Formula & Space group & Method & Remark & Mean atomic volume [A^3/atom] & measured \\
\hline
Zr6GaO & R-3 & DFT-r2SCAN & - & 19.7 & - \\
Pb$_{3}$Sn$_{2}$SeTe$_{4}$ & I4/mmm, No. 139 & DFT-PBEsol & - & 31.5 & - \\
BeAs$_{2}$ & P2$_{1}$/c, No. 14 & DFT-PBEsol & - & 19.0 & - \\
MnCoFe6Pt2Ni6 & Cm & SevenNet-0 (machine-learned potential) & - & 11.8 & - \\
CaMgLa4Se3S3 & P2/m & MS-PBEl & - & 25.7 & - \\
CaB$_{2}$C$_{2}$ & I4/mcm, No. 140 & AM05 & - & 10.6 & - \\
Co$_{3}$Ga & Pm$\bar{3}$m, No. 221 & SevenNet-l3i5 (machine-learned potential) & - & 11.6 & - \\
CrNi$_{3}$S$_{4}$ & P$\bar{4}$3m, No. 215 & DFT-r2SCAN & - & 17.3 & - \\
Au6Sn3Bi & Cmc21 & PET-MAD-S 1.6 (machine-learned potential) & - & 22.8 & - \\
Y$_{3}$Sn$_{2}$Ge$_{2}$ & Cmcm, No. 63 & SG4 & - & 23.8 & - \\
Si6CGe5 & C2 & DFT-r2SCAN & - & 19.0 & - \\
CaAg$_{2}$SiSe$_{4}$ & I222, No. 23 & DFT-r2SCAN & - & 24.5 & - \\
Hf$_{3}$VCo$_{4}$Si$_{4}$ & Pm, No. 6 & DFT-PBEsol & - & 13.4 & - \\
PbSn2Se2Te & P3m1 & DFT-HSE06 & - & 29.8 & - \\
Mo$_{5}$WAl$_{8}$ & Amm2, No. 38 & DFT-r2SCAN & - & 15.2 & - \\
Ba$_{2}$CaB$_{2}$S$_{6}$ & C2/m, No. 12 & DFT-HSE06 & - & 24.2 & - \\
Sc$_{3}$Mn$_{2}$IrSnGe$_{2}$ & Amm2, No. 38 & PET-OMat-S (machine-learned potential) & - & 17.8 & - \\
Nb$_{4}$W$_{3}$ & C2/m, No. 12 & PET-MAD-S 1.6 (machine-learned potential) & - & 17.2 & - \\
CdMgHg$_{2}$S$_{3}$Se & Pm, No. 6 & DFT-PBEsol & - & 25.4 & - \\
SrLaCuS$_{3}$ & Cmcm, No. 63 & DFT-PBEsol & - & 22.8 & - \\
Ca$_{2}$PN$_{3}$ & Cmce, No. 64 & DFT-HSE06 & - & 12.5 & - \\
Pd$_{3}$Cu$_{2}$In & Cmmm, No. 65 & SevenNet-l3i5 (machine-learned potential) & doubtful: it relaxed to a cell whose proportions differ from the given one's by over 8% & 15.0 & - \\
Ni2B & Fm-3m & r²SCAN+rVV10 & - & 9.2 & Ni2B (I4/mcm): volume = 8.82 Å³/atom (diffraction) \\
Cu$_{2}$CdSiTe$_{4}$ & Fmm2, No. 42 & DFT-HSE06 & - & 28.2 & - \\
WRuCoSi$_{3}$ & Pmm2, No. 25 & DFT-PBEsol & - & 14.5 & - \\
Ru$_{2}$PO$_{5}$ & I4$_{1}$/amd, No. 141 & DFT-r2SCAN & - & 11.4 & - \\
Sc$_{2}$IrNi$_{3}$ & R$\bar{3}$m, No. 166 & DFT-HSE06 & - & 14.2 & - \\
V$_{3}$SiGe$_{5}$ & C2, No. 5 & PET-OMat-S (machine-learned potential) & - & 14.5 & - \\
Ca$_{2}$Ti$_{3}$O$_{8}$ & C2/m, No. 12 & SevenNet-l3i5+D3(BJ) (machine-learned potential) & - & 12.3 & - \\
MgTi$_{4}$N$_{5}$ & Immm, No. 71 & r²SCAN+rVV10 & - & 9.5 & - \\
Hf$_{4}$GaGeB$_{2}$ & Amm2, No. 38 & PET-OMat-S (machine-learned potential) & - & 17.4 & - \\
RbMgSbBr6 & P312 & r²SCAN+D3(BJ) & - & 35.8 & - \\